DFT results

Cs₂ZnF₄ (I4/mmm) | HSEsol+SOC | volume 18.3 Å³ per atom
Rb2AgInI4 (P2/m) | DFT (PBEsol) (remark: without LO-TO splitting) | highest zone-center phonon frequency 100 cm⁻¹
Zn2SnTe2Se2 (P2), at 2 GPa | HISS | volume 27.4 Å³ per atom
Cs₂HgPbCl₆ (Fm3̄m) | vdW-DF3-opt1 | formation energy -1.54 eV per atom
Pt₉CdIn₂ (P3̄m1) | PET-OMAD-S (machine-learned potential) | transverse speed of sound in a polycrystal 1.786 km/s | elastic Debye temperature 238.4 K
LiIrSSe (R3m) | hybrid DFT (HSE06) | calculated band gap 1.76 eV
Ti2TaWN4 (I4/mmm) | MACE-MPA-0 (machine-learned potential) | elastic constant C44 31.51 GPa | Poisson's ratio (Hill average) 0.383 | longitudinal speed of sound in a polycrystal 6.059 km/s | transverse speed of sound in a polycrystal 2.638 km/s | elastic Debye temperature 411.9 K
BaSrNBr (R3m) | DFT (r2SCAN) | formation energy -1.55 eV per atom
Zr₃S₃Se₂Te (R3) | rVV10 | bulk modulus 34 GPa
LiLa2CuO2S2 (P-4m2), +0.8% biaxial strain in the (100) plane | hybrid DFT (HSE06) | calculated band gap 3.31 eV
Mn₂CoSn (F4̄3m), biaxial ε∥ = +2%, (111) plane | SCAN (remark: doubtful: the run may have ended in a false, metastable or unconverged electronic or spin state) | net magnetic moment 2.25 μB per atom [expt.: unstrained Mn2CoSn (F-43m): saturation moment per atom 0.745 μB (polycrystal, 5 K, SQUID)]
Cd2OS (I-42d) | DSH | calculated band gap 1.69 eV